Simulation summary

| Crystal | Symmetry | System | Functional | V/N [A^3/atom] | observed |
|---|---|---|---|---|---|
| Li5Ta3O10 | P-1 | - | DFT-r2SCAN | 10.7 | - |
| AgTiS2 | P63/mmc | - | DFT-PBEsol | 18.3 | - |
| manganese bismuth telluride (Bi2MnTe4) | R-3m | - | r²SCAN+rVV10 | 31.9 | volume = 31.69 Å³/atom (diffraction) |
| NaGaBiSb3 | Pnma | - | r²SCAN+rVV10 | 30.7 | - |
| iridium ditelluride (IrTe2) | Pnma | - | DFT-r2SCAN | 24.5 | IrTe2 (C2): volume = 23.77 Å³/atom (100 K, diffraction) |
| MgAl | Pmma | - | DFT-r2SCAN | 18.8 | - |
| NdZn2GaGe | I4mm | - | DFT-r2SCAN | 18.9 | - |
| RbTiO(NO3)3 | P21 | - | r²SCAN+rVV10 | 14.3 | - |
| KNaLiP7 | Pbca | - | DFT-r2SCAN | 26.6 | - |
| CuNbO3F | P-1 | - | r²SCAN+U | 12.5 | volume = 12.44 Å³/atom (diffraction) |
| Bi3Rh3O11 | P-3m1 | - | DFT-r2SCAN | 12.2 | - |
| Sc4As2Se3 | Immm | - | DFT-r2SCAN | 22.6 | - |
| Nd3CuO | Cmcm | - | DFT-r2SCAN | 22.8 | - |
| Y4ON3 | R-3m | - | DFT-r2SCAN | 14.4 | - |
| Sn17Te7S24Cl20 | P1 | no spin | r²SCAN+rVV10 | 28.1 | - |
| Mn3GeO8 | Cmmm | - | DFT-HSE06 | 9.2 | - |
| Po2Te3 | R-3m | - | DFT-PBEsol | 33.0 | - |
| Al2SiS | I-42d | - | DFT-HSE06 | 21.6 | - |
| LuHfN2 | I41/amd | - | DFT-PBEsol | 12.0 | - |
| YRh4Cd | F-43m | - | DFT-r2SCAN | 16.9 | - |
| TiPdAs | P-62m | - | r²SCAN+rVV10 | 15.7 | - |
| Ti2FeRu | Fm-3m | - | DFT-r2SCAN | 13.6 | - |
| Cs2Zn3Te4 | Ibam | - | DFT-r2SCAN | 35.1 | - |
| SrNiIn4 | Cmcm | - | DFT-r2SCAN | 23.5 | - |